{"compound": "BeS2", "space_group": "Cccm", "system": "lutetium replacing beryllium (Lu_Be), 12.5% Lu doping, +4.5% biaxial strain in the (001) plane", "method": "PBEsol+D3", "remark": "doubtful", "net μ_spin per cell [μ_B]": 0.310, "highest spin magnetic moment among all atomic sites [μ_B]": 0.022}
{"compound": "C40 NbSi2(0001) slab", "system": "10.9 Å thick film", "method": "PET-MAD-S 1.6 (machine-learned potential)", "specific surface energy [J/m^2]": 2.25}
{"compound": "IrO4Ti(010) slab", "space_group": "Cmmm", "system": "12.9 Å thick film", "method": "PBEsol", "specific surface energy [J/m^2]": 0.97}
{"compound": "GeAsSe", "system": "neutral Ge-on-As antisite in a sheet, 24-atom cell", "method": "PBE", "valence band maximum below the vacuum level [eV]": 5.25}
{"compound": "OSTi2", "space_group": "Imm2", "method": "SevenNet-0+D3(BJ) (machine-learned potential)", "remark": "without LO-TO splitting", "highest optical phonon frequency at Γ [cm^-1]": 421}
{"compound": "TiVO4", "space_group": "P-421m", "system": "(100) surface, 4.6 Å film", "method": "PBEsol", "vacuum work function [eV]": 5.17}
{"compound": "ZrSn3AsTe7", "space_group": "Cm", "system": "far pair", "method": "PBE", "remark": "doubtful: it includes the strain energy of another functional's geometry", "pair interaction energy E_int (negative values indicate attraction) [eV]": 0.164}
{"compound": "CsRb(100) slab", "space_group": "P4/mmm", "system": "17.4 Å thick film", "method": "PBE", "average nearest-neighbor distance ⟨dNN⟩ [Å]": 5.170, "film thickness measured between the outermost atomic centers [Å]": 15.28, "shortest interatomic contact [Å]": 5.107}
{"compound": "Ga2N5Sc2Y", "space_group": "R-3m", "method": "HSE06", "calculated widest band gap in the vicinity of the Fermi level [eV]": 2.089, "calculated highest occupied to lowest unoccupied eigenvalue gap [eV]": 2.089}
{"compound": "AsP4Sb3", "space_group": "P1", "method": "PBE+D3(BJ)", "mass per unit volume [g cm⁻³]": 5.299, "average nearest-neighbor distance ⟨dNN⟩ [Å]": 2.482, "lattice parameter a [Å]": 5.656, "cell length b [Å]": 5.657, "lattice constant c [Å]": 5.877, "As–neighbour distance averaged over the 3 closest atoms [Å]": 2.395}
{"compound": "Cu5W(10-10) slab", "space_group": "P6_322", "system": "11.7 Å thick film", "method": "PET-OMat-S (machine-learned potential)", "specific surface energy [J/m^2]": 2.09}
{"compound": "Al2As3In8P6Sb", "space_group": "Pm", "method": "LDA", "mass per unit volume [g cm⁻³]": 4.902, "average nearest-neighbor distance ⟨dNN⟩ [Å]": 2.514, "lattice parameter a [Å]": 7.204, "cell length b [Å]": 4.152, "lattice constant c [Å]": 17.21, "conventional unit-cell parameter β [deg]": 98.02}
{"compound": "MgO10P2Ti2", "space_group": "P2_1/c", "system": "neutral vacant phosphorus site (Va_P), periodic cell with 30 atoms", "method": "PBEsol", "calculated widest band gap in the vicinity of the Fermi level [eV]": 1.562, "calculated highest occupied to lowest unoccupied eigenvalue gap [eV]": 0.681, "measured": "undoped MgO10P2Ti2 (P21/c): band gap 3.37 eV (powder, diffuse reflectance)"}
{"compound": "TaNiSi", "space_group": "F-43m", "system": "(110) surface, 6.0 Å film", "method": "PBE", "density of states within about 0.2 eV of the Fermi energy [states/eV per atom]": 0.641}
{"compound": "AlSb", "system": "(11-20) film, ca. 11 Å thick, outermost antimony exchanged for phosphorus", "method": "LAK", "valence band maximum below the vacuum level [eV]": 5.61}
{"compound": "Si5Sn3", "space_group": "P1", "system": "neutral vacant silicon site (Va_Si) (site 1 of 5), periodic cell with 32 atoms", "method": "PBE", "density of states within about 0.4 eV of the Fermi energy [states/eV per atom]": 0.181}
{"compound": "Pt3Ru5", "space_group": "Pmm2", "system": "neutral vacant ruthenium site (Va_Ru) (site 1 of 5), 32-atom supercell, Pt-rich conditions", "method": "PET-OMat-S (machine-learned potential)", "defect formation enthalpy ΔHf [eV]": 1.76}
{"compound": "zinc-blende SZn", "method": "AM05", "K0 [GPa]": 75, "measured": "bulk modulus 76.37 GPa (zincblende)"}
{"compound": "BaSrTi2O6", "space_group": "R3m", "method": "PBEsol0", "remark": "doubtful: it includes the strain energy of another functional's geometry", "mixing enthalpy with respect to R3m BaTiO3 and R3m SrTiO3 [meV/atom]": 9.768}
{"compound": "CoFeNi(11-20) slab", "space_group": "P3m1", "system": "4.9 Å thick film", "method": "PBEsol", "vacuum work function [eV]": 4.40}
{"compound": "C2LiMo(11-20) slab", "space_group": "R-3m", "system": "9.2 Å thick film", "method": "r2SCAN", "vacuum work function [eV]": 4.60}
{"compound": "GaRu3(0001) slab", "space_group": "P6_3/mmc", "system": "6.5 Å thick film", "method": "PBE", "vacuum work function [eV]": 4.74}
{"compound": "Al2GeSiO7", "space_group": "Cm", "system": "(010) surface, 7.8 Å film", "method": "PBE", "conduction band minimum below the vacuum level [eV]": 4.47}
{"compound": "Al2SeTe", "system": "neutral vacant tellurium site (Va_Te) in a sheet, 36-atom simulation cell, with respect to the elemental phases", "method": "PBEsol", "defect formation enthalpy ΔHf [eV]": 1.86}
{"compound": "monoclinic Li2O3Zr(010) slab", "system": "13.6 Å thick film", "method": "HSE06@PBE", "calculated minimum direct band gap [eV]": 4.905, "measured": "bulk Li2O3Zr (C2/c): smallest direct gap 5.5 eV (powder, UV-vis diffuse reflectance)"}
{"compound": "Al4As5In2N", "space_group": "P3m1", "system": "neutral vacant arsenic site (Va_As) (site 2 of 5), 36-atom simulation cell, with respect to the elemental phases", "method": "PBE", "remark": "doubtful: it includes the strain energy of another functional's geometry", "defect formation enthalpy ΔHf [eV]": 3.33}
{"compound": "PdPt(100) slab", "space_group": "C2/m", "system": "9.1 Å thick film", "method": "EAM (force field)", "specific surface energy [J/m^2]": 1.87}
{"compound": "Hg(11-20) slab", "space_group": "P6_3/mmc", "system": "11.4 Å thick film", "method": "PBEsol", "specific surface energy [J/m^2]": 0.30}
{"compound": "Sb2Zn(001) slab", "space_group": "Pa-3", "system": "16.4 Å thick film", "method": "PBE+rVV10L", "vacuum work function [eV]": 4.64}
{"compound": "Ga2CS", "space_group": "R3m", "system": "(11-20) surface, 5.3 Å film", "method": "PBEsol", "specific surface energy [J/m^2]": 1.24}
{"compound": "AlAs3Ga2", "space_group": "Imm2", "system": "silicon replacing arsenic (Si_As) (next to 2 Al and 2 Ga), Si doping level: 16.7%", "method": "r2SCAN", "calculated widest band gap in the vicinity of the Fermi level [eV]": 0.877, "calculated highest occupied to lowest unoccupied eigenvalue gap [eV]": 0.000}
{"compound": "In5P3Sb2(100) slab", "space_group": "I-4m2", "system": "6.5 Å thick film", "method": "PET-OMAD-S (machine-learned potential)", "specific surface energy [J/m^2]": 0.56}